intermetallic Au2Cu (space group P-3m1, #164) | PBEsol | lattice constant a: 2.825 Å | unit-cell parameter c: 6.649 Å | calculated density: 16.53 g/cc | average nearest-neighbor distance ⟨dNN⟩: 2.654 Å | smallest interatomic separation: 2.654 Å
rutile MnF2 (space group P42/mnm), (001) surface, 8.3 Å film | WC (remark: not the ground state) | total magnetic moment per atom: 1.67 μB per atom
Si3Ge (space group P-4m2) | r²SCAN | mean atomic volume: 20.7 Å³/atom
intermetallic CoNi (10-10) (space group R-3m, #166), 4.9 Å film | AM05 | density of states within about 0.2 eV of the Fermi energy: 1.415 states/eV per atom | electron spin polarization in an energy window around EF: -77.09 % | largest on-site spin moment: 1.846 μ_B
YScIn2N4 (space group Cm) | PBEsol (remark: doubtful: it includes the strain energy of another functional's geometry) | formation enthalpy: -0.87 eV/atom
Br3Cl3CsKPt (11-20) (space group R3m, #160), 3.7 Å film | PBEsol | ionization energy: 6.31 eV
BaMn2P2 (barium manganese phosphide), (101)-oriented film, about 11 Å thick, with As for the outermost P | PBEsol | density of states within about 0.2 eV of the Fermi energy: 0.710 states/eV per atom | electron spin polarization in an energy window around EF: -36.35 % | largest on-site spin moment: 2.679 μ_B
intermetallic ReFe3 (space group P6_3/mmc, #194) | PBE | density of states within about 0.4 eV of the Fermi energy: 1.050 states/eV per atom
intermetallic Mn3Pt (0001) (space group P6_3/mmc, #194), 7.9 Å film | r²SCAN (remark: doubtful) | vacuum work function: 5.31 eV
intermetallic Mn2AuAl (110) (space group Pmmm, #47), 4.5 Å film | PBE | density of states within about 0.2 eV of the Fermi energy: 0.917 states/eV per atom | electron spin polarization in an energy window around EF: -51.41 % | largest on-site spin moment: 3.445 μ_B
intermetallic AlCu (110) (space group P4/mmm, #123), 3.9 Å film | PBEsol | calculated energy band gap: 0.00 eV [lab value: bulk AlCu (C2/m): band gap 0 eV (metallic, no gap)]
Hf3SSe5 (space group Cm, #8), freestanding sheet, 1 layer | PET-OMAD-S+D3(BJ) (machine-learned potential) | cleaving energy: 0.70 J m-2
rock-salt titanium nitride (001), 4.2 Å film | PBE | surface energy σ: 1.33 J m-2
BaGe5 (barium germanide) (space group Imma, #74), (110) surface, 6.3 Å film | PBEsol | calculated energy band gap: 0.00 eV
bismuth ruthenate (Bi2Ru2O7) (space group I4_1/amd, #141), neutral Bi antisite on the Ru site (Bi_Ru), 44-atom cell, from the pure elements | MACE-MPA-0+D3(BJ) (machine-learned potential) | formation energy: 0.49 eV
zinc-blende BiTl | rVV10 (remark: doubtful: it includes the strain energy of another functional's geometry) | formation enthalpy: 0.27 eV/atom
ordered GaTe0.5Se0.5 (space group P3m1, #156), freestanding sheet, 1 layer | PBE+D3(BJ) (remark: doubtful) | ionization energy: 5.41 eV
beta-tin nitride (0001), 6.9 Å film | HSEsol | ionization energy: 5.92 eV [lab value: Sn3N4 (Fd-3m): ionisation energy 5.9 eV (film)]
intermetallic Hf2PtCu, (110)-oriented film, about 9 Å thick, with Au for the outermost Cu | PBE | average nearest-neighbor distance ⟨dNN⟩: 2.791 Å | height difference Δz between the highest and lowest atoms: 7.323 Å | separation between a replacement atom and the closest atom in the rest of the thin film: 2.816 Å
rock-salt zirconium nitride (001) (space group Fm-3m, #225), 9.2 Å film | PBE | vacuum work function: 2.12 eV [lab value: ZrN (Fm-3m): work function 3.9 eV]
ordered Ga0.6Al0.4As0.4Sb0.6 (010) (space group Cm, #8), 6.3 Å film | PBEsol | surface energy σ: 0.66 J m-2
hafnium silicate (HfSiO4) (space group P-42_1m, #113), (100) surface, 4.5 Å film | PBEsol | ionization energy: 8.18 eV
C2SiW (space group P3m1, #156), neutral vacancy on the C sublattice (V_C) (next to 1 Si and 3 W), 32-atom cell | PBEsol | density of states within about 0.4 eV of the Fermi energy: 0.334 states/eV per atom
C4MoSi3 (11-20) (space group P3m1, #156), 7.7 Å film | PBEsol | average nearest-neighbor distance ⟨dNN⟩: 1.854 Å | film thickness (nucleus to nucleus): 6.424 Å | smallest interatomic separation: 1.774 Å